First-principles data

La2 N7 P3 (space group C2/c) by r²SCAN => phonon cutoff frequency 1164 1/cm, maximum ω<sub>LO</sub>(Γ) 1164 1/cm, average phonon frequency ⟨ω⟩ 518 1/cm, equivalent Debye temperature for the first phonon frequency moment 993 K, maximum phonon gap 44 1/cm, ZPVE 96.3 meV/atom
Ag2 Ba1 S3 Sn1 Te1 (space group P1), holes by r²SCAN + spin-orbit coupling (remark: The undoped crystal's own electrons and holes change the coefficient by 10 μV/K or more up to 10¹⁸ per cm³ at 900 K, and the second set's often at heavier doping and lower temperature too. Those values hang on the gap, and on giving electrons and holes the same relaxation time. r2SCAN usually makes a gap too narrow. HSE06 gives these bands a gap of 1.31 eV) => highest power factor normalised by the relaxation time at 300 K 3.2 ×10¹⁰ W/(m K² s), highest power factor normalised by the relaxation time at 600 K 8.7 ×10¹⁰ W/(m K² s), highest power factor normalised by the relaxation time at 900 K 16 ×10¹⁰ W/(m K² s)
Cu2 O4 Y1 (space group C2/c) by r²SCAN => single-axis rms displacement u<sub>rms</sub> (Y, 298 K) 0.064 angstrom, single-axis rms displacement u<sub>rms</sub> (Cu, 298 K) 0.065 angstrom, single-axis rms displacement u<sub>rms</sub> (O, 298 K) 0.074 angstrom
As1 Ge1 P1 Zn1 (space group I2<sub>1</sub>2<sub>1</sub>2<sub>1</sub>), holes by HSE06 + spin-orbit coupling => thermoelectric power at 900 K and a carrier density of 1e+18 cm⁻³ 642 μV K⁻¹, thermoelectric power at 900 K and a carrier density of 1e+19 cm⁻³ 445 μV K⁻¹, thermoelectric power at 900 K and a carrier density of 1e+20 cm⁻³ 258 μV K⁻¹, thermoelectric power at 900 K and a carrier density of 1e+21 cm⁻³ 110 μV K⁻¹
F1 O4 V1 Zr1 (space group C2/m) by r²SCAN (remark: without LO-TO splitting) => highest optical phonon frequency at Γ 967 1/cm
TiTa(PO4)3 (space group R3c), holes by r²SCAN + spin-orbit coupling (remark: The holes are so heavy that they may hop rather than move in bands, which the calculation assumes) => highest power factor normalised by the relaxation time at 300 K 8.4 ×10¹⁰ W/(m K² s), highest power factor normalised by the relaxation time at 600 K 9.8 ×10¹⁰ W/(m K² s), highest power factor normalised by the relaxation time at 900 K 11 ×10¹⁰ W/(m K² s)
Al2 Mg1 Se4 (space group R-3m), at T = 300 K by r²SCAN+rVV10 => median MFP of heat-carrying phonons 42 nm, median group speed of heat-conducting phonon modes 2.2 km s⁻¹, τ<sub>median</sub> of heat-conducting phonons 16 ps
Al2 B1 La1 Ru2 (space group P4/mmm) by r²SCAN => pressure derivative of the highest mode frequency 6.7 cm-1/GPa, Grüneisen parameter γ<sub>i</sub> of the highest-wavenumber mode 1.65, lowest mode gamma of vibrations at 50 cm-1 or higher 0.99, bulk modulus 134 GPa
Na8 O18 Si6 Sn1 (space group R-3m), electrons by HSE06 + spin-orbit coupling => thermoelectric power at 900 K and a carrier density of 1e+18 cm⁻³ -543 μV K⁻¹, thermoelectric power at 900 K and a carrier density of 1e+19 cm⁻³ -347 μV K⁻¹, thermoelectric power at 900 K and a carrier density of 1e+20 cm⁻³ -163 μV K⁻¹
vanadium dioxide (VO<sub>2</sub>) (space group I4/m) by r²SCAN+U and HSE06 => high-frequency relative permittivity 5.25, ε<sub>ionic</sub> 26.9, RI 2.29, birefringence 0.091, below-bandgap Fresnel reflectance 0.154, electronic polarizability α<sub>e</sub> 5.05 Å³ per formula unit; vs expt.: VO2 (P21/c): electronic permittivity = 9.7, refractive index = 2.76 (at 3400 nm)
junitoite (CaZn<sub>2</sub>Si<sub>2</sub>O<sub>7</sub>·H<sub>2</sub>O) by r²SCAN => largest electro-optic tensor element r<sub>ij</sub> 0.70 pm/V, largest product of the cubed refractive index and the Pockels coefficient 3.35 pm/V, maximum electro-optic figure of merit n³r/ε (ε along the field) 0.49 pm/V
bismuth sulfide (Bi<sub>2</sub>S<sub>3</sub>) (space group R-3m), holes by HSE06 + spin-orbit coupling => thermoelectric power at 600 K and a carrier density of 1e+18 cm⁻³ 632 μV K⁻¹, thermoelectric power at 600 K and a carrier density of 1e+19 cm⁻³ 458 μV K⁻¹, thermoelectric power at 600 K and a carrier density of 1e+20 cm⁻³ 281 μV K⁻¹, thermoelectric power at 600 K and a carrier density of 1e+21 cm⁻³ 128 μV K⁻¹
SeS2 (space group C2) by r²SCAN+rVV10 and r²SCAN => centre wavenumber of the strongest Raman band 367 1/cm, percentage of the total Raman spectral area in the strongest line 41, scattering efficiency of the strongest Raman line 4500 ×10⁻⁹ per cm per sr, total Raman scattering efficiency 11000 ×10⁻⁹ per cm per sr, mean ε<sub>∞</sub> 6.53
Ag2CdSnSe2S2 (space group C2) by r²SCAN+rVV10 => average vibrational frequency of the silver atoms 70 1/cm, average vibrational frequency of the cadmium atoms 94 1/cm, average vibrational frequency of the tin atoms 141 1/cm, average vibrational frequency of the selenium atoms 144 1/cm, average vibrational frequency of the sulfur atoms 248 1/cm
As1 Ca3 Sb1 (space group Pmmn) by r²SCAN + spin-orbit coupling (remark: The undoped crystal's own electrons and holes change the coefficient by 10 μV/K or more up to 10¹⁸ per cm³ at 900 K, and the second set's often at heavier doping and lower temperature too. Those values hang on the gap, and on giving electrons and holes the same relaxation time. r2SCAN usually makes a gap too narrow. HSE06 gives these bands a gap of 1.19 eV) => intrinsic carrier concentration at 600 K 3.7e+15 per cm³, intrinsic carrier concentration at 900 K 2.4e+17 per cm³
V4AuGaC2 (space group P-6m2) by PBEsol + spin-orbit coupling => intrinsic resistivity at 300 K 20.0 μΩ cm
CoMnS2 (space group P-4m2) by r²SCAN+rVV10 (remark: has imaginary modes; may be too low, without LO-TO splitting) => phonon cutoff frequency 331 1/cm
defect pyrochlore silver antimonate, Sb 3d core level, reference: antimony, in space group 166 by r²SCAN => binding energy below the valence band edge 528.88 eV, core-level ΔE<sub>b</sub> 0.68 eV, initial-state contribution to the binding energy shift -1.00 eV, core-level shift due to final-state effects 1.68 eV
potassium yttrium pyrophosphate (KYP<sub>2</sub>O<sub>7</sub>) (space group P2<sub>1</sub>/c) by r²SCAN => specific isochoric heat capacity c<sub>v</sub> at T = 298 K 0.613 J g⁻¹ K⁻¹
Ca1 N4 Sr2 W1 (space group Pmn2<sub>1</sub>) by HSE06 => high-frequency relative permittivity 4.39, RI 2.10, birefringence 0.041, below-bandgap Fresnel reflectance 0.125, electronic polarizability α<sub>e</sub> 18.8 Å³ per formula unit
Ir3 La1 (space group R-3m) by r²SCAN => pressure derivative of the highest mode frequency 2.3 cm-1/GPa, Grüneisen parameter γ<sub>i</sub> of the highest-wavenumber mode 2.06, lowest mode gamma of vibrations at 50 cm-1 or higher -1.1, bulk modulus 199 GPa
AsSe2 (space group C2/m) by HSE06 + spin-orbit coupling => intrinsic carrier concentration at 600 K 2.1e+15 per cm³, intrinsic carrier concentration at 900 K 1.4e+17 per cm³
Ba1 S3 Te1 (space group Pnma) by r²SCAN+rVV10 and r²SCAN => electron–LO-phonon coupling constant α<sub>e</sub> 2.61, electron polaron binding energy 58 meV, electron polaron mass 2.1 m₀, hole Fröhlich parameter α<sub>h</sub> 2.72, h⁺ polaron binding energy 60 meV, polaronic hole mass 2.1 m₀
SbO2 (space group Pna21) by r²SCAN => mean atomic volume 13.0 Å³ per atom; vs expt.: volume = 12.90 Å³/atom (diffraction)